Simulation summary

* (100)-oriented LiCuZnSiS4 surface (I-4), slab: large: the study of adsorption in HSE06+D4 (starting from r2SCAN's structures) ΔE_ads(CO) at the HSE06-D4 level -0.83 eV
* K3Cu3Nb2O2Te6 (I2_13): r2SCAN meta-GGA shear elastic modulus 7 GPa, E-modulus 20 GPa
* LiNiSn (F-43m), (210) surface, no spin: r2SCAN meta-GGA work function 3.48 eV
* La3SnO (Pm-3m), (111) surface: r2SCAN+rVV10 work function 3.26 eV
* Ir4Be3Zn2 (I4/mmm): r2SCAN meta-GGA mean atomic volume 11.8 Å3/atom
* HfTe2 (P-3c1): r2SCAN+D4 mean atomic volume 33.3 Å3/atom
* Mg11PdZr6O24 (Cm): r2SCAN meta-GGA formation energy from the elements -3.07 eV per atom
* MgWRuOs (F-43m): r2SCAN meta-GGA mean atomic volume 14.6 Å3/atom
* KBiTiO4 (P21/c): r2SCAN+rVV10 (remark: or more) effective electron mass m_n* in the direction of largest mass 50 m_0, hole effective mass in the heaviest direction 50 m_0
* (211)-oriented VW surface (Fd-3m): r2SCAN meta-GGA surface energy γ 3.45 J/m^2
* Mn9Pt2B8 (Immm): r2SCAN meta-GGA maximum local magnetic moment 3.94 μ_B, net magnetization 0.42 T, absolute DOS spin polarization at E_F 10 %, ferromagnetic stabilization energy relative to the lowest competing magnetic order -25 meV per magnetic atom
* scheelite LiYF4: r2SCAN+rVV10 mean atomic volume 11.8 Å3/atom; vs experimental value: volume 11.93 Å³/atom (diffraction)
* K2PbZnO4 (Pc): HSE06 hybrid DFT calculated minimum direct band gap 2.48 eV
* (01-11)-oriented KSc2AsS2 surface (P-3m1): r2SCAN+rVV10 surface energy γ 0.77 J/m^2
* NiPt3 (R-3m): r2SCAN meta-GGA formation energy from the elements -0.10 eV per atom
* GdCd7Zn8AsTe7Se8 (R3m), (11-23) surface: r2SCAN meta-GGA surface energy γ 0.52 J/m^2
* Sc2CO (I41/amd), (101) surface: r2SCAN meta-GGA surface energy γ 1.65 J/m^2
* NbRh (Pmma): r2SCAN meta-GGA transport spin polarization (negative if minority spins dominate) 0.00 %, lowest intraband plasma frequency over all polarization directions 4.32 eV, largest principal value of the plasma frequency tensor 5.94 eV, bulk resistivity times mean free path, ρ_0λ 8.3 10⁻¹⁶ Ω m², ρλ figure of merit along the optimum axis 6.7 10⁻¹⁶ Ω m², ρλ along the worst axis 12.3 10⁻¹⁶ Ω m²
* (110)-oriented bcc Nb surface: r2SCAN meta-GGA (remark: on (110)) dissociation barrier of adsorbed H2O (r2SCAN) 0.12 eV, E_FS(H2O dissociation, adjacent fragments, r²SCAN) -3.09 eV, r2SCAN TS energy for H2O dissociation relative to the gas-phase molecule and clean surface -0.48 eV
* Sb3NF6 (R3): r2SCAN+rVV10 density ρ 4.44 g/cm3, decomposition energy ΔE_d (compound minus competing phases) 85 meV per atom, cohesion energy 3.75 eV per atom
* ZrSi2-type HfSi2: r2SCAN meta-GGA formation energy from the elements -0.56 eV per atom
* NaSr3GaSb2Te2 (P2_1/c): r2SCAN+rVV10 formation energy from the elements -1.28 eV per atom
* Ni2Te3O8 (C2/c), neutral O vacancy: r2SCAN+U M_tot(with vacancy) − M_tot(pristine) 0.00 μ_B
* CaPbO2 (C2/c): r2SCAN meta-GGA density ρ 7.21 g/cm3, cohesion energy 4.76 eV per atom
* Sc2ZrS4 (I4/mmm): r2SCAN meta-GGA net spin moment 0.00 Bohr magnetons per atom
* C14 Laves phase ZrTc2: r2SCAN meta-GGA calculated band gap 0.00 eV; vs experimental value: band gap 0 eV (C14, a metal, no gap)
* Hf6PdZn (Pm-3): r2SCAN+rVV10 formation energy from the elements -0.14 eV per atom
* PdAu6Tl (I4/mmm): r2SCAN meta-GGA mean atomic volume 17.9 Å3/atom
* W2Re (C2/m), (11-3) surface: r2SCAN meta-GGA work function 4.97 eV
* Sc5O (C2/c): r2SCAN meta-GGA formation energy from the elements -0.98 eV per atom
* Li9Co8Al19 (P-31m), compare: mixture: DFT (PBEsol) GGA-PBEsol atomic volume 12.55 Å3/atom, energy of formation ΔE_f (GGA-PBEsol) -0.356 eV per atom
* AgZn3Pd(PO4)3 (C2/c), (10-1) surface: r2SCAN+rVV10 surface energy γ 0.87 J/m^2